First-principles data

As measured, ZrO2 (P21/c) has a band gap of 5.5 eV. As measured, ZrO2 (monoclinic, P21/c) has a smallest direct gap of 5.3 eV (electron energy loss spectroscopy). orthorhombic-I ZrO2 (Pbca) was studied in GW (G0W0 from r2SCAN), where its computed minimum vertical gap between the valence and conduction bands equals 5.52 eV, its quasi-particle pole strength at the valence band top equals 0.76, its renormalisation factor Z at the conduction-band minimum equals 0.81, its computed band-gap energy (incl. SOC) equals 5.52 eV and its computed min. direct gap (incl. SOC) equals 5.52 eV. Sc4BiSb3 (I4/mmm) was studied in r2SCAN+rVV10, where its CIE 1976 lightness equals 73, its a* (CIELAB colour) equals 1, its b* equals 0.00 and its metric chroma C*_ab equals 1. Cs2InTiI6 (C2/m) was studied in r2SCAN+U+rVV10, where its DOS-weighted average of E − E_VBM over occupied Ti 3d states equals -1.95 eV, its I 5p PDOS per atom integrated over occupied states equals 5.5 and its DOS-weighted average of E − E_VBM over occupied I 5p states equals -2.14 eV. Within r2SCAN+rVV10, C7H14N4OS (P-1) is found to have a mean atoms-in-molecules (AIM) basin volume for C of 8.6 Å3, a mean atoms-in-molecules (AIM) basin volume for H of 5.7 Å3, a mean atoms-in-molecules (AIM) basin volume for O of 16.1 Å3, a mean atoms-in-molecules (AIM) basin volume for N of 12.9 Å3 and a mean atoms-in-molecules (AIM) basin volume for S of 31.5 Å3. Within r2SCAN+rVV10, C7H8CuIN2O (P-1) is found to have a CBM effective mass of 3.30 mₑ. Within r2SCAN+U, CsGdCoO3 (Cmcm) is found to have an opposite-spin valence band edge below the VBM of 0.54 eV and a spin splitting between the conduction band edges of 1.26 eV. Within DFT (r2SCAN), LaSb2O6 (P-31m) is found to have a mean atoms-in-molecules (AIM) basin volume for La of 20.0 Å3, a mean atoms-in-molecules (AIM) basin volume for Sb of 10.6 Å3 and a mean atoms-in-molecules (AIM) basin volume for O of 15.3 Å3. Within DFT (r2SCAN), Zr3NiRh2Al3 (P-62m) is found to have a ρλ figure of merit along the worst transport axis of 52.5 ×10⁻¹⁶ Ω m². Hg2PuF8 (C2) was studied in DFT (r2SCAN), where its CBM effective mass equals 27.00 mₑ. Within DFT (r2SCAN), EuPdPt (Imma) is found to have an electronic density of states at the Fermi level N(E_F) of 0.85 per eV per atom. Within DFT (r2SCAN), YCo2Ga2 (P4/nmm) is found to have a Ga 4p PDOS per atom integrated over occupied states of 2.4 and a barycentre of the filled part of the Ga 4p band referenced to the Fermi energy of -2.92 eV. Within DFT (r2SCAN), CaMg2Zn2In2 (R-3m) is found to have a Mg NQCC (absolute value) of 1.33 MHz, a highest Mg NQR frequency of 0.399 MHz, an electric field gradient V_zz at Zn of 7.75 ×10²¹ V/m², an asymmetry parameter of the electric field gradient at Zn of 0.00, a Zn NQCC (absolute value) of 22.9 MHz and a highest Zn NQR frequency of 6.86 MHz.